At the r2SCAN+U, with Eu²⁺ and U = 5 eV level, Li2EuGeSe4 in I-42m shows an energy position of the first unoccupied 4f state from r²SCAN+U of 10.0 eV and a top of the occupied 4f states (r2SCAN+U) of -0.4 eV. According to r²SCAN, potassium azide in R-3m (remark: without LO-TO splitting) has a highest-frequency Γ mode without LO–TO splitting of 2143 cm^-1. Experimentally, KN3 (I4/mcm) has a highest zone-centre phonon of 2002 cm⁻¹ (infrared). According to r²SCAN, Fe4B in P21/c has a mass per unit volume of 7.48 g cm⁻³, an energy relative to competing phases of 48 meV per atom, a crystal binding energy relative to isolated atoms of 5.07 eV/atom and a N(EF) of 0.49 per eV per atom. Experiment gives Fe4B (amorphous) a density of 7.51 g/cm³. According to HSE06, LiBPO4F in P21 has a computed lowest direct bandgap of 8.59 eV.